First-principles data

Mg2LaPd (space group Cmcm, orthorhombic) by DFT (r2SCAN) -> density of states within about 0.4 eV of the Fermi level 0.541 states/eV per atom
CdHgZnS3 (space group C2, monoclinic) by GLLB-SC -> calculated band gap 1.64 eV
tetragonal SrNbO3(100) slab, 8.5 Å film by hybrid DFT (HSE06) -> calculated band gap 0.00 eV
La6SnP2Se3 (space group P-1, triclinic), Se-site Cl (ClSe) (site 1 of 2), 1 in 9 by DFT (r2SCAN) -> substitution energy 0.53 eV
Rb2N3I (space group P4/mbm, tetragonal), N-site Se (SeN) (5-fold site), 1 in 12 by DFT (PBEsol) -> net spin moment of the cell 1 μB, largest spin moment on one atom 0.200 μB
CaGe2As2 (space group R-3m, rhombohedral), 2D sheet, 2 layers by hybrid DFT (HSE06) -> calculated band gap 0.34 eV
BaAg2GaSn(100) slab (space group P4/nmm, tetragonal), 4.7 Å film by vdW-DF3-opt2 -> density of states within about 0.2 eV of the Fermi level 0.593 states/eV per atom
NbW2Mo3 (space group Cmmm), neutral W vacancy, 36-atom cell by DFT (r2SCAN) -> density of states within about 0.4 eV of the Fermi level 0.551 states/eV per atom
Ba2AuO2Br (space group R-3m, rhombohedral) by r²SCAN+D3(BJ)-ATM -> calculated widest gap near the Fermi level 2.580 eV, calculated gap between filled and empty levels 2.580 eV
In2Ga2AsSb3 (space group Amm2, orthorhombic), neutral In antisite on the As site (InAs), 32-atom cell, from the pure elements by DFT (r2SCAN) -> formation energy 1.43 eV
dimanganese boride (space group Fddd, orthorhombic) by DFT (PBEsol) -> volume 8.5 Å³/atom; vs experiment: Mn2B (I4/mcm): volume = 9.29 Å³/atom (diffraction)
monoclinic wolframite scandium niobate, Nb-site Sn (SnNb), 1 in 8 by optB88-vdW -> net spin moment of the cell 0.999 μB, largest spin moment on one atom 0.182 μB
PtAl5 (space group I4/mcm), Co substituting for Pt, 1 in 4 by DFT (r2SCAN) (remark: doubtful) -> density of states within about 0.4 eV of the Fermi level 0.260 states/eV per atom
TaNb2VC2 (space group P3m1, trigonal) by DFT (r2SCAN) -> formation energy -0.60 eV/atom
Ba2ZnIn (space group Fm-3m), (110) surface, 5.8 Å film by AM05 -> density of states within about 0.2 eV of the Fermi level 1.081 states/eV per atom
LuPb2(101) slab (space group I4/mmm, tetragonal), 10.9 Å film by DFT (r2SCAN) -> work function 3.76 eV
YAuSi (space group Pnma), (001) surface, 15.4 Å film by DFT (PBEsol) -> calculated band gap 0.00 eV
Rb2PtH4 (space group P42/mnm), neutral Rb vacancy, 56-atom cell, from the pure elements by MACE-MPA-0 (machine-learned potential) -> formation energy 1.83 eV
Al2NP(110) slab (space group Pmc2_1, orthorhombic), 6.0 Å film by DFT (LDA) -> ionization energy 5.76 eV
PbSnPo2(11-20) slab (space group R-3m, rhombohedral), 4.6 Å film by HISS -> electron affinity 3.67 eV
MgAg2TiSe4(100) slab (space group I-4, tetragonal), 8.9 Å film by DFT (PBEsol) -> calculated band gap 1.06 eV
Ba4Pd4Li3AgZn4 (space group R3m, rhombohedral) by AM05 -> formation energy -0.34 eV/atom
MnGaSn, (001) slab, about 12 Å thick by DFT (PBEsol) -> density of states within about 0.2 eV of the Fermi level 0.731 states/eV per atom, spin polarisation near the Fermi level 26.49 %, largest spin moment on one atom 2.408 μB
CaYCu2Ge2(11-20) slab (space group P-3m1, trigonal), 8.4 Å film by r²SCAN+SOC -> work function 3.93 eV
EuIrAl4Si2 (space group P4/mmm, tetragonal), Ir-site Mn (MnIr), 1 in 4 by hybrid DFT (HSE06) (remark: doubtful: it includes the strain energy of another functional's geometry) -> substitution energy 4.54 eV
NbAl2 (space group P2/m) by DFT (r2SCAN) -> lattice constant a 3.935 Å, lattice constant b 3.922 Å, lattice constant c 6.546 Å, density 5.063 g/cm³, mean distance to the nearest neighbour 2.697 Å, mean distance from Nb to its 12 nearest neighbours 2.856 Å
CdHg2S3 (space group Imm2, orthorhombic) by Stillinger-Weber (force field) (remark: without LO-TO splitting) -> highest zone-center phonon frequency 362 cm-1
Ti2Te2P (space group R-3m), sheet, 1 layer by rev-vdW-DF2 -> density of states within about 0.2 eV of the Fermi level 0.483 states/eV per atom
Sr2TlSbO6 (space group R-3), Ge substituting for Tl, 1 in 4 by GAM -> substitution energy -1.62 eV
IrSn4(100) slab (space group P4/nbm, tetragonal), 12.7 Å film by WC (remark: doubtful) -> density of states within about 0.2 eV of the Fermi level 0.553 states/eV per atom
alpha-P3N5 (space group C2/c), As substituting for P (site 1 of 2), 1 in 12 by r²SCANh -> calculated widest gap near the Fermi level 4.873 eV, calculated gap between filled and empty levels 4.873 eV; vs experiment: P3N5 (amorphous): optical gap = 5.1 eV (film, approximate value)
MgNbGa2 (space group P4/mmm, tetragonal), Mg-site Al (AlMg), 1 in 8 by SOGGA (remark: doubtful: it includes the strain energy of another functional's geometry) -> substitution energy -0.20 eV